DFT results

With DFT-PBEsol, we obtain for the (100) surface plane of HfTiN (Cmmm, #65) (13.9 Å thick layer) a ⟨d_NN⟩ of 2.109 Å, an extent of the slab's atomic coordinates along the surface normal of 12.92 Å and a minimum nearest-neighbour distance of 1.999 Å. Calculations on an isolated sheet of WS2 (P63/mmc, #194) (number of layers: 2) with optB88-vdW yield an electron affinity of 4.13 eV. Experiment gives WS2 (R3m) an electron affinity of 3.62 eV (film, 1 layer, inverse photoemission with UPS).